DFT results

cubic Sr₂RuAlO₆ [Fm3̄m], (001) in-plane biaxial strain of +1.5%, no out-of-plane cell relaxation by MS1 (remark: not the ground state; doubtful: the cell isn't fully relaxed) => total magnetic moment per atom 0.30 μ_B/atom
orthorhombic VRuPdAu [Pmmm] by DFT (LDA) => total magnetic moment per atom 0.09 μ_B/atom
Fe2CuAl3 [P4/mmm] by DFT-PBEsol => total magnetic moment per atom 0.01 μ_B/atom
Ni10SnSi [C2/m] by AM05 => total magnetic moment per atom 0.13 μ_B/atom
L10 NiPt [P4/mmm] by rSCAN => total magnetic moment per atom 0.64 μ_B/atom [experimental value: Ni0.5Pt0.5 (alloy, Fm-3m): saturation moment per atom = 0.22 μB (average moment per atom)]
Co3Si [Pm-3m], -0.75% biaxial strain in the (111) plane by LDA (VWN) => total magnetic moment per atom 0.33 μ_B/atom
Rh2Fe3 [I4/mmm] by DFT-HSE06 => total magnetic moment per atom 2.43 μ_B/atom [experimental value: Fe0.6Rh0.4 (alloy): saturation moment per atom = 2.26 μB (0 K)]
LiMn3S4F2 [P-3m1], +2% uniaxial strain along [11-20] by MS-B86bl => total magnetic moment per atom 1.20 μ_B/atom
orthorhombic Mn₂Fe₄AlSn₅ [Immm] by DFT-PBEsol => total magnetic moment per atom 0.91 μ_B/atom
Sr2Cr3As2O2 [I-4m2], at 4 GPa by DFT-HSE06 => total magnetic moment per atom 0.34 μ_B/atom
tetragonal Rh₅Co [P4/mmm], P = 6 GPa by DFT-PBEsol => total magnetic moment per atom 0.00 μ_B/atom
TiMn2Ga [Fm-3m], -2.4% biaxial strain in the (001) plane by r²SCAN+rVV10 (remark: doubtful) => total magnetic moment per atom 1.10 μ_B/atom
Ni2In-type MnCoGe by DFT-HSE06 => total magnetic moment per atom 1.57 μ_B/atom [experimental value: saturation moment per atom = 0.9 μB (Ni2In type)]
tetragonal Ba₃VSe₅ [I4/mcm] by M06-2X => total magnetic moment per atom 0.11 μ_B/atom
BaCo2F6 [P-31m], +2.4% uniaxial strain along [11-20] by PBEsol+U => total magnetic moment per atom 0.67 μ_B/atom
monoclinic Ca₂CoPt₃ [C2/m] by TM => total magnetic moment per atom 0.00 μ_B/atom
orthorhombic Ba₂Co₃IrAs₄ [C222] by BLYP => total magnetic moment per atom 0.15 μ_B/atom
rhombohedral double perovskite La₂MnNiO₆ by PBEsol+SOC => total magnetic moment per atom 0.50 μ_B/atom [experimental value: La2MnNiO6 (double perovskite, P21/c): saturation moment per atom = 0.496 μB (ceramic, low temperature)]
LiMnO2 [P2/c] by DFT-PBEsol => total magnetic moment per atom 0.00 μ_B/atom
rhombohedral EuOF by DFT-r2SCAN => total magnetic moment per atom 2.00 μ_B/atom
trigonal Fe₂Co₃Ge [P3̄m1] by DFT-PBEsol => total magnetic moment per atom 1.62 μ_B/atom
tetragonal MnSi₂ [P4/mmm] by DFT-PBEsol => total magnetic moment per atom 0.12 μ_B/atom
cubic Mn₂CoSn [F4̄3m] by revTPSS => total magnetic moment per atom 2.07 μ_B/atom [experimental value: saturation moment per atom = 0.745 μB (polycrystal, 5 K, SQUID)]
cubic ScMnCo₄ [F4̄3m] by GAM => total magnetic moment per atom 1.65 μ_B/atom
tetragonal TiRhNi₂ [I4/mmm], in the unit cell of TiRhCu₂ by r²SCAN+rVV10 => total magnetic moment per atom 0.29 μ_B/atom
tetragonal Mg₃Y₂Mn [P4/mmm] by DFT-PBEsol => total magnetic moment per atom 0.54 μ_B/atom
triclinic AgMnInS₃ [P1], (001) in-plane biaxial strain of +2%, no out-of-plane cell relaxation by DFT-HSE06 => total magnetic moment per atom 0.00 μ_B/atom
paramontroseite VO₂, +1% biaxial strain parallel to (001) by DFT (LDA) => total magnetic moment per atom 0.33 μ_B/atom
cubic PtCoZnGa [F4̄3m] by DFT-r2SCAN (remark: not the ground state) => total magnetic moment per atom 0.33 μ_B/atom
triclinic MnCr₂Se₄ [P1̄] by HISS (remark: doubtful) => total magnetic moment per atom 0.00 μ_B/atom
monoclinic Co₂B [C2/m] by DFT-HSE06 => total magnetic moment per atom 1.14 μ_B/atom [experimental value: Co2B (I4/mcm): saturation moment per atom = 0.507 μB (printed per 3d atom)]
tetragonal CuFeSb [P4/nmm] by optB86b-vdW => total magnetic moment per atom 0.77 μ_B/atom [experimental value: saturation moment per atom = 0.5667 μB (polycrystal, 2 K, SQUID magnetometry)]